How well do first-principles methods describe rock-salt NpSe?

### Lattice constant a
| source | value | notes |
|---|---|---|
| PBEsol | 5.689 Å | calculated |
| lab | 5.804 Å | 300 K |
| lab | 5.805 Å | NaCl type, 298 K |

### Bulk modulus
| source | value | notes |
|---|---|---|
| PET-OMat-S (machine-learned potential) | 69.62 GPa | calculated |
| PBEsol | 89.8 GPa | calculated |
| LDA | 94.9 GPa | calculated |
| lab | 60 GPa | - |